Computed values

CsCl-type MgLa by HSE03 -> volume 31 Å³/atom; vs observed: volume 31.05 Å³/atom (diffraction)
ZrPtSe₃Te (P3m1) by r2SCAN+D3(BJ) -> volume 25 Å³/atom
Rb₂S (P4₂/mnm) by HSE06 -> volume 48 Å³/atom; vs observed: Rb2S (Fm-3m): volume 37.31 Å³/atom (diffraction)
HfNbRuN₃ (P312) by HISS -> volume 11 Å³/atom